Crystal  Space group  Case  Theory  Remark  Result  measured
ScGe<sub>2</sub>SbTe<sub>5</sub>  No. 156  biaxial ε<sub>∥</sub> = -0.5%, (0001) plane  DFT-PBE  doubtful  average electron effective mass 0.25 m_0  -
TaMnFe<sub>4</sub>  No. 186  -  DFT-PBE  -  magnetization M 1.36 μ_B/atom  -
InGa<sub>3</sub>Se<sub>4</sub>  No. 156  -  PBE+D3(BJ)  -  heat of formation -0.53 eV atom⁻¹  -
BaPd<sub>2</sub>Sb<sub>2</sub>  No. 123  -  DFT-PBEsol  -  heat of formation -0.70 eV atom⁻¹  -
Pb<sub>2</sub>NbRuO<sub>6</sub>  No. 123  biaxial ε<sub>∥</sub> = -1.5%, (001) plane  DFT-PBE  -  magnetization M 0.11 μ_B/atom  -
AlGa<sub>2</sub>N<sub>2</sub>As  No. 119  -  MACE-MPA-0 (machine-learned potential)  doubtful: it relaxed to a cell whose proportions differ from the given one's by over 8%  heat of formation -0.54 eV atom⁻¹  -
NbVSe5  Pmn21  -  PET-OMAD-S (machine-learned potential)  doubtful: it relaxed to a cell whose proportions differ from the given one's by over 8%  mean atomic volume 25.3 Å³ per atom  -
KFe<sub>2</sub>As<sub>2</sub>  No. 139  -  DFT-PBEsol  -  cell length a 3.688 Å; lattice parameter c 13.86 Å; ρ<sub>calc</sub> 5.296 g/cc; average distance from each atom to its closest neighbor 2.513 Å  a = 3.841, c = 13.837 Å (ThCr2Si2-type tetragonal (122-type), powder)
Ba<sub>2</sub>NCl  No. 166  -  PET-OMAD-S (machine-learned potential)  -  mean atomic volume 27.0 Å³ per atom  -
HfTi<sub>2</sub>Mo<sub>3</sub>N<sub>6</sub>  No. 156  -  PET-OMAD-S (machine-learned potential)  without LO-TO splitting  highest Γ-point phonon frequency 601 cm⁻¹  -
Pb<sub>2</sub>SnTiO<sub>6</sub>  No. 225  pressurized to 3 GPa  MACE-MPA-0 (machine-learned potential)  -  K<sub>0</sub> 176 GPa  -
hexagonal-diamond Ge  -  2H diamond input geometry  DFT-PBE  -  total-energy difference E − E_P63/mmc 6.21 meV/atom  -
ZrMo<sub>5</sub>N<sub>6</sub>  No. 12  -  DFT-PBEsol  -  cell length a 14.87 Å; b 2.878 Å; lattice parameter c 5.691 Å; ρ<sub>calc</sub> 8.934 g/cc; average distance from each atom to its closest neighbor 2.150 Å; conventional unit-cell parameter β 90.07 °  -
Co<sub>3</sub>NiSi<sub>8</sub>  No. 221  -1% strain applied along the [110] axis  DFT-PBEsol  -  mean atomic volume 12.5 Å³ per atom  -
NiPtF6  R-3  -  DFT (LDA)  doubtful  average electron effective mass 6.36 m_0  -
D03 Cu<sub>3</sub>Al  No. 225  -  DFT (r2SCAN)  -  K<sub>0</sub> 152 GPa  -